Computed values

Task: estimate the r²SCAN+rVV10 result for InSbSe (P-3m1, trigonal).
Answer: volume 31.5 Å³/atom

Task: estimate the r2SCAN result for Fe14InGe (P4/mmm).
Answer: volume 12.6 Å³/atom

Q: What does r2SCAN give for Cu2TiS4 (Imma, orthorhombic)?
A: The volume is 17.8 Å³/atom.

Q: What does r²SCAN+rVV10 give for Mg3Se2S (Cc, monoclinic)?
A: The volume is 24.8 Å³/atom.

Q: What does r²SCAN+rVV10 give for Y5InTe4 (I4/m, tetragonal)?
A: The volume is 29.2 Å³/atom.

Q: What does r2SCAN give for Fe2Co13 (C2/m, monoclinic)?
A: The volume is 11.1 Å³/atom.

Q: What does r2SCAN give for Si(CN2)2 (Pn-3m, cubic)?
A: The volume is 20.9 Å³/atom.

Task: estimate the r2SCAN result for ThNi2Si2 (P4/nmm, tetragonal).
Answer: volume 15.6 Å³/atom
In the lab, ThNi2Si2 (I4/mmm) shows a volume of 15.87 Å³/atom (diffraction).

Task: estimate the r2SCAN result for Ga8Zr32BN24 (P-6m2, hexagonal) (spin-unpolarized).
Answer: volume 14.0 Å³/atom

Q: What does r2SCAN give for ordered Ta0.625Nb0.375 (P4/mmm, tetragonal)?
A: The volume is 18.0 Å³/atom.

Task: estimate the r2SCAN result for ordered Mg0.75Hg0.25O (Pm-3m, cubic).
Answer: volume 11.1 Å³/atom

Q: What does r2SCAN give for ZrRh2Au (P4/mmm)?
A: The volume is 16.0 Å³/atom.